{"formula": "fluorite-type PtSn2", "sg": "Fm-3m", "xc": "PW91", "average volume per atom [A^3/atom]": 23.5, "measured": "volume = 22.19 Å³/atom (diffraction)"}
{"formula": "La2FeAl8", "sg": "P4/mmm", "xc": "MACE-MPA-0 (machine-learned potential)", "average volume per atom [A^3/atom]": 19.7}
{"formula": "silver aluminum telluride", "sg": "No. 122", "case": "+0.75% biaxial strain in the (001) plane", "xc": "SevenNet-l3i5+D3(BJ) (machine-learned potential)", "average volume per atom [A^3/atom]": 30.2, "measured": "unstrained AgAlTe2 (I-42d): volume = 29.31 Å³/atom (diffraction)"}
{"formula": "β-nickel monoaluminide", "case": "-3% biaxial strain in the (110) plane", "xc": "MS2", "average volume per atom [A^3/atom]": 11.2, "measured": "unstrained NiAl (Pm-3m): volume = 11.96 Å³/atom (diffraction)"}
{"formula": "AgLi7O4", "sg": "No. 215", "xc": "PBE+D2", "average volume per atom [A^3/atom]": 9.1}
{"formula": "MoW", "sg": "No. 12", "case": "+1% uniaxial strain along [010]", "xc": "PET-OMAD-S (machine-learned potential)", "average volume per atom [A^3/atom]": 15.6}
{"formula": "Ga2In3P5", "sg": "No. 160", "xc": "GFN1-xTB (tight binding)", "average volume per atom [A^3/atom]": 24.6}
{"formula": "lead scandium antimonate", "sg": "No. 38", "xc": "DFT-r2SCAN", "average volume per atom [A^3/atom]": 13.5}